Simulation summary

formula & space group & case & method & remark & result & measured \\
\hline
ScLuF6 & P2/m & - & PBEsol & - & K_0 99 GPa & - \\
wurtzite aluminium phosphide & P63mc & - & GW (G₀W₀@LDA) & - & calculated direct gap E_g,dir 3.223 eV & AlP (F-43m): smallest direct gap 3.55 eV (300 K) \\
tetragonal lanthanum indium antimonide (LaInSb) & I41md & - & LDA & doubtful: it includes the strain energy of another functional's geometry & formation energy per atom -0.59 eV atom⁻¹ & - \\
cubic Pt4In5Ga3 intermetallic & P-43m & - & AM05 & doubtful: it includes the strain energy of another functional's geometry & formation energy per atom -0.47 eV atom⁻¹ & - \\
WMoO6 & P4/nmm & +1% biaxial strain in the (001) plane & PBE & - & E_strained − E_unstrained 3.306 meV/atom; average in-plane stress (tensile positive) 3.846 GPa & - \\
orthorhombic niobium titanium oxide (NbTi3O8) & C222 & - & CHGNet 0.3.0 (machine-learned potential) & - & volume per atom 12.2 A^3/atom & - \\
monoclinic Ta5NbRu6 intermetallic & C2/m & - & PET-OMAD-S (machine-learned potential) & - & Voigt–Reuss–Hill shear modulus 73.64 GPa; VRH Young's modulus 201.0 GPa; ν (Hill average) 0.364; longitudinal acoustic velocity (polycrystalline average) 4.909 km/s; polycrystalline transverse sound velocity 2.267 km/s; Debye characteristic temperature from elastic data 305.0 K & - \\
monoclinic Pd3PtSiGe3 & Pm & - & SCAN & doubtful: it includes the strain energy of another functional's geometry & formation energy per atom -0.58 eV atom⁻¹ & - \\
hexagonal Na6CTe & P-6m2 & lattice parameters set to Ag6CTe values & PBE & - & mean nearest-neighbour (NN) spacing 2.511 Å; average first-shell bond length around the Na site 2.846 Å & - \\
tetragonal barium manganese antimonide (BaMnSb2) & I4/mmm & - & RPBE & - & magnetic moment 0.00 μ_B/atom & - \\
cubic Sr3AsSb & Pm-3m & at 1.5 gigapascals & revTPSS & - & calculated energy band gap 0.43 eV & - \\
tetragonal Sc4YBN6 & P4mm & - & PBE & - & calculated energy band gap 0.00 eV & - \\
WTeS & - & atomically thin sheet & Stillinger-Weber (force field) & without LO-TO splitting & top zone-centre optical mode 473 cm⁻¹ & - \\
CoAuGe2 & Pmn21 & -1.5% uniaxial strain along [100] & PBEsol & - & N(E) within ~0.2 eV of E_F 0.430 states/eV per atom & - \\
wurtzite magnesium telluride & P63mc & uniaxial strain ∥ [1-100]: +3% & PBEsol & - & a 4.651 Å; lattice constant c 7.350 Å; density 3.744 g/cc; mean nearest-neighbour (NN) spacing 2.794 Å; smallest first-neighbour distance of magnesium 2.794 Å; distance from Mg to its farthest first-shell neighbor 2.810 Å & unstrained MgTe (wurtzite, P63mc): a = 4.54, c = 7.39 Å (298 K), density 3.86 g/cm³ (calculated (X-ray) density) \\
GeSi2 & P3m1 & - & GFN1-xTB (tight binding) & - & K_0 80 GPa & - \\
rhombohedral AlScCO & R-3m & - & SevenNet-l3i5 (machine-learned potential) & - & formation energy per atom -1.73 eV atom⁻¹ & - \\
monoclinic FeLiSe2O8 & C2/m & - & PBE+U & - & a 8.356 Å; unit-cell edge length b 5.506 Å; lattice constant c 6.931 Å; angle β between the conventional lattice vectors a and c 94.10 deg & - \\
hexagonal tantalum niobium nitride (Ta2NbN3) & P-6m2 & - & MACE-MPA-0 (machine-learned potential) & - & Voigt–Reuss–Hill shear modulus 171.4 GPa; VRH Young's modulus 450.3 GPa; elastic stiffness coefficient c11 675.3 GPa; elastic stiffness coefficient c12 282.0 GPa; elastic stiffness coefficient c13 233.9 GPa; elastic stiffness coefficient c33 777.7 GPa & - \\
trigonal Hg2SSe & P3m1 & - & PBE & - & volume per atom 28.9 A^3/atom & - \\
rhombohedral SbNiO3 & R-3c & - & MACE-MPA-0 (machine-learned potential) & doubtful: it relaxed to a cell whose proportions differ from the given one's by over 8% & K_0 145 GPa & - \\
hexagonal LaGa2 intermetallic & P6/mmm & +1% (0001) biaxial strain & r2SCAN & - & N(E) within ~0.2 eV of E_F 0.451 states/eV per atom; average Fermi velocity 5.224 10⁵ m/s; E_strained − E_unstrained 2.730 meV/atom; average in-plane stress (tensile positive) 1.767 GPa & - \\
tetragonal lead zirconium niobium oxide (Pb2ZrNbO6) & P4/mmm & +2% (001) biaxial strain & r2SCAN & - & a 5.930 Å; lattice constant c 4.063 Å; density 8.073 g/cc; mean nearest-neighbour (NN) spacing 2.214 Å; smallest first-neighbour distance of oxygen 2.032 Å; distance from O to its farthest first-shell neighbor 2.149 Å & - \\
monoclinic TiAl (titanium aluminide) & P2/m & - & r2SCAN & - & a 4.565 Å; unit-cell edge length b 3.094 Å; lattice constant c 7.151 Å; density 3.853 g/cc; mean nearest-neighbour (NN) spacing 2.712 Å; angle β between the conventional lattice vectors a and c 106.6 deg & TiAl (P4/mmm): density 3.8 g/cm³ \\
ZrZn3 & Pm-3m & - & PBEsol & - & K_0 110 GPa & - \\
CuF2 (cupric fluoride) & - & atomically thin sheet & PBE & - & E_vac − E_CBM 6.87 eV & - \\
trigonal Pb6SSe2Te3 & P3m1 & - & rev-vdW-DF2 & doubtful: it includes the strain energy of another functional's geometry & formation energy per atom -0.26 eV atom⁻¹ & - \\
cubic calcium fluoride & - & ε_biax = +1% in the (001) plane, all other strains zero & PBEsol & - & average electron effective mass 0.54 m₀ & - \\
hexagonal Hf3CN2 & P6322 & +0.8% (0001) biaxial strain & r2SCAN & - & calculated energy band gap 0.00 eV & - \\
trigonal ZrS2 (zirconium(IV) sulfide) & P-3m1 & - & LDA & - & calculated energy band gap 0.46 eV & band gap 1.7 eV (1T) \\
B1 sodium fluoride & - & -2% (111) biaxial strain & PBE & - & volume per atom 12.6 A^3/atom & unstrained NaF (Fm-3m): volume 12.44 Å³/atom (303 K, diffraction) \\
tetragonal potassium tantalum niobium oxide (K2TaNbO6) & P4/mmm & - & RPBE & - & formation energy per atom -2.40 eV atom⁻¹ & - \\